DFT results

ZnN2 [C2/m] (on the lattice of HgN2) was studied in PBEsol (remark: doubtful: the gap is so narrow that the bands may be crossed or inverted), where its theoretical smallest direct gap equals 0.667 eV.
Within r²SCAN, B3 BeTe (+1.5% biaxial strain in the (111) plane) is found to have an energy relative to the unstrained cell of 4.414 meV/atom and a mean in-plane stress, positive in tension of 2.039 GPa.
Within PBE0, Rb2Cd2F4BrCl [I4mm, No. 107] (at 2 GPa) is found to have a theoretical band gap of 5.09 eV.
Within r²SCAN, ZnNiP [I4/mmm, No. 139] is found to have a resistivity at 300 K of 11.9 μΩ cm.
Within PBEsol, Ta2WAl3 [R-3m, No. 166] is found to have a density of states within about 0.2 eV of the Fermi level of 0.627 states/eV per atom, a shear modulus (Hill average) of 108.5 GPa, a Young's modulus (Hill average) of 273.0 GPa, an elastic constant C11 of 322.5 GPa, an elastic constant C12 of 133.9 GPa and an elastic constant C13 of 111.7 GPa.
HfTiSnO6 [P312] (at 4.5 GPa) was studied in LDA, where its theoretical smallest direct gap equals 2.516 eV.
Ba2Zn2SiSn [P-6m2] was studied in HSE06, where its bulk modulus equals 42 GPa.
MgCdHgSe3 [Imm2] was studied in PET-MAD-S 1.6 (machine-learned potential), where its volume equals 28.3 Å³ per atom.
Within HSE06, PbZn3STe3 [R3m, No. 160] is found to have a theoretical smallest direct gap of 1.154 eV.
Within HSE06, Nb4Au [Fmmm] is found to have a lowest optical phonon at the zone centre (negative if imaginary) of 45.15 cm⁻¹.
Mg3STe2 [P-3m1, No. 164] was studied in r²SCAN, where its density equals 4.279 g/cm³, its mean distance to the nearest neighbour equals 2.827 Å, its lattice constant a equals 4.037 Å, its lattice constant c equals 9.901 Å and its mean distance from the Mg site to its 6 nearest neighbours equals 2.859 Å.
Within PBEsol, HgZn3STe3 [R3m, No. 160] is found to have a volume of 27.2 Å³ per atom.
FeSi [Pm-3m] (+2% biaxial strain in the (110) plane, other dimensions held) was studied in PBEsol, where its lowest optical phonon at the zone centre (negative if imaginary) equals 269.2 cm⁻¹.
Within PBEsol, SrAl2As2 [P6_3/mmc, No. 194] is found to have a shear modulus (Hill average) of 38.59 GPa, a Young's modulus (Hill average) of 95.13 GPa, an elastic constant C11 of 113.4 GPa, an elastic constant C12 of 33.66 GPa, an elastic constant C13 of 32.26 GPa and an elastic constant C33 of 110.7 GPa.
CaScCu2Sn2 [P-3m1, No. 164] was studied in MACE-MPA-0 (machine-learned potential), where its lowest optical phonon at the zone centre (negative if imaginary) equals 63.46 cm⁻¹.
AgTlTe [P4/nmm, No. 129] was studied in HSE06, where its theoretical smallest direct gap equals 1.581 eV and its hole mass (harmonic mean over directions) equals 0.407 m_e.
Cd7Se2Te5 [C2/m, No. 12] was studied in PBEsol, where its energy of formation equals -0.32 eV per atom.
Within PET-OMAD-S (machine-learned potential), Ti3GaC [Pm-3m, No. 221] is found to have a shear modulus (Hill average) of 80.34 GPa, a Young's modulus (Hill average) of 203.9 GPa, an elastic constant C11 of 306.2 GPa, an elastic constant C12 of 67.70 GPa, an elastic constant C44 of 61.37 GPa and a highest zone-centre vibration of the computed cell of 721.9 cm⁻¹.
Within mBEEF, Nb3Cu2 [I4/mmm] is found to have a volume of 15.3 Å³ per atom.
SrPtSi3 [I4mm, No. 107] was studied in HSE06, where its elastic constant C33 equals 199.0 GPa, its elastic constant C44 equals 71.61 GPa, its Poisson's ratio (Hill average) equals 0.254, its longitudinal speed of sound in a polycrystal equals 5.402 km/s, its transverse speed of sound in a polycrystal equals 3.104 km/s and its elastic Debye temperature equals 389.0 K. Experimentally, it has a Debye temperature of 343 K (polycrystal, calorimetric, low-temperature heat capacity).
Within PBEsol, Mg4STe2Se [Pm, No. 6] (remark: doubtful) is found to have a hole mass (harmonic mean over directions) of 0.425 m_e.
Mg2SSe [R-3m] was studied in HSE06+BSE, where its refractive index at 589 nm with excitons equals 2.639.
Within HISS, HfZr2Ag [P4/mmm, No. 123] is found to have a density of states within about 0.2 eV of the Fermi level of 0.573 states/eV per atom and a mean Fermi velocity of 3.011 10⁵ m/s.
Within r2SCAN+rVV10, CuZnAs [Cmcm, No. 63] is found to have a density of states within about 0.2 eV of the Fermi level of 0.325 states/eV per atom.